First-principles data

GGA-PBEsol run on wurtzite InSb (P63mc) (remark: without LO-TO splitting) finished: highest zone-center phonon = 175 cm⁻¹; vs measured: InSb (zincblende, F-43m): highest zone-centre phonon 179.6 cm⁻¹ (300 K, polarized micro-Raman)
GGA-PBEsol run on ScMg (Pm-3m), at the lattice parameters of MgAg finished: density of states within about 0.2 eV of the Fermi level = 1.101 states/eV per atom, mean Fermi velocity = 2.984 10⁵ m/s